DFT results

When Pb2TlCsBr6 (Pmn2_1) is calculated with PBE, the volume is 38.5 Å³/atom.

We ran vdW-DF-cx on InGa3P3As (Amm2) and found that its volume is 22.8 Å³/atom.

When Cu3Si (I4/mmm) is calculated with PBEsol, the volume is 11.5 Å³/atom.

When ordered Ta0.5Nb0.5C (R-3m) is calculated with PBE, the volume is 11.3 Å³/atom.

When Zr3Mg (Pm-3m) is calculated with EAM (force field), the volume is 22.5 Å³/atom.

Experiment gives VO2 (P42/mnm) a volume of 9.77 Å³/atom (diffraction). We ran LDA on rutile VO2 (P4_2/mnm) and found that its volume is 9.3 Å³/atom.

We ran SevenNet-0 (machine-learned potential) on ordered Mg0.5Cd0.5O (P3m1) and found that its volume is 14.6 Å³/atom.

We ran PBEsol on Al2NP (R3m) and found that its volume is 14.9 Å³/atom.

We ran PBEsol on Sn2Zn3MgSi2O12 (R3) and found that its volume is 10.2 Å³/atom.

We ran PBE on Ti2CoFe (Fm-3m) and found that its volume is 13.1 Å³/atom.

In the lab, InCl (P213) shows a volume of 29.56 Å³/atom (diffraction). We ran PET-MAD-S 1.6 (machine-learned potential) on InCl (Cmcm) and found that its volume is 29.2 Å³/atom.

In the lab, Si (Ia-3) shows a volume of 18.26 Å³/atom (diffraction). We ran GFN1-xTB (tight binding) on Si-III and found that its volume is 20.2 Å³/atom.

In experiments on MoNiSr2O6 (I4/m), the volume is 12.16 Å³/atom (diffraction). When double perovskite MoNiSr2O6 (I4/m) is calculated with PBE (remark: not the ground state), the volume is 12.4 Å³/atom.

When ordered Ge0.5Si0.5O2 (C222_1) is calculated with MACE-MPA-0 (machine-learned potential), the volume is 15.7 Å³/atom.

When In3Al3P4As2 (Cm) is calculated with PET-MAD-S 1.6+D3(BJ) (machine-learned potential), the volume is 23.5 Å³/atom.

We ran r²SCAN on Ge2BiSbTe5 (Cm) and found that its volume is 32.8 Å³/atom.